First-principles data

Task: estimate the PBEsol result for WTi2Si2C5 in R3m (at 10 GPa).
Answer: average volume per atom 11.3 Å3/atom

Task: estimate the MACE-MPA-0+D3(BJ) (machine-learned potential) result for K2HgSiSe4 in I-42m (on the lattice of K2HgGeSe4).
Answer: C44 5.28 GPa, Poisson's ratio (Voigt–Reuss–Hill average) 0.320, polycrystalline longitudinal sound velocity 2.887 km s⁻¹, polycrystalline transverse sound velocity 1.487 km s⁻¹ and θ_D from the mean sound velocity 164.5 K

Q: What does PBEsol give for monoclinic Co5Fe2 in C2/m?
A: The Fe-site bond length averaged over the 12 nearest neighbours is 2.472 Å.

Task: estimate the PBEsol result for trigonal BaHfSb2O8 in P-3m1 (remark: without LO-TO splitting).
Answer: top zone-centre optical mode 926 cm-1

Q: What does HSE03 give for orthorhombic Mo2Co5Ru in Amm2?
A: The calculated band-gap energy is 0.00 eV.

Task: estimate the MACE-MPA-0 (machine-learned potential) result for tetragonal Hf6Ga2B in P4/mmm.
Answer: C44 72.71 GPa, Poisson's ratio (Voigt–Reuss–Hill average) 0.283, polycrystalline longitudinal sound velocity 4.181 km s⁻¹, polycrystalline transverse sound velocity 2.299 km s⁻¹ and θ_D from the mean sound velocity 285.8 K

Q: What does PET-OMat-S (machine-learned potential) give for Ti2Co2Pd2GaAl in P-4m2?
A: The arithmetic mean of the Voigt and Reuss shear moduli is 32.39 GPa, the Young's modulus (Voigt–Reuss–Hill average) is 90.64 GPa, the C11 is 226.6 GPa, the C12 is 73.98 GPa, the C13 is 146.5 GPa and the C33 is 159.5 GPa.

Task: estimate the r2SCAN result for AuCu3-type UPb3.
Answer: average volume per atom 28.7 Å3/atom
In experiments on UPb3 (Pm-3m), the volume is 27.36 Å³/atom (diffraction).